formula & space group & case & theory & remark & calculated band gap [eV] & experiment \\
\hline
(11-20) B$_{2}$NP surface & R3m & 5.8 Å film & GGA-PBEsol & - & 1.08 & - \\
Ga4AlAs5 & Cm & (11-20) surface, 8.1 Å film & HSE06@PBE & - & 1.65 & Al0.2Ga0.8As (alloy, F-43m): band gap 1.76 eV (film, low temperature, -400 mV bias, photocurrent onset) \\
ordered Ga$_{0.5}$Al$_{0.5}$As$_{0.25}$P$_{0.75}$ & Fmm2 & - & HSE06+D4 & - & 2.13 & - \\
WMoS2Se2 & Pm & sheet, 1 layer & DFT-LDA & - & 1.61 & WMoS2Se2 (alloy, P63/mmc): optical gap 1.74 eV (nanostructure, UV-Vis absorbance) \\
ordered InSe$_{0.5}$Te$_{0.125}$S$_{0.375}$ & - & 2D sheet & HSE & - & 2.30 & - \\
(0001) α-Ga$_{2}$O$_{3}$ surface & R-3c & 4.5 Å film & PBE+D3(BJ) & - & 2.22 & bulk Ga2O3 (α, corundum, R-3c): band gap 5.1 eV \\
In2Ga2AlP5 & R3m & (11-20) surface, 6.0 Å film & r²SCAN & - & 0.76 & - \\
Th2S3-type Ti$_{2}$O$_{3}$ & - & - & GGA-PBEsol & doubtful: the gap is so narrow that the bands may be crossed or inverted & 0.10 & Ti2O3 (corundum, R-3c): band gap 0.1 eV (earlier experiment) \\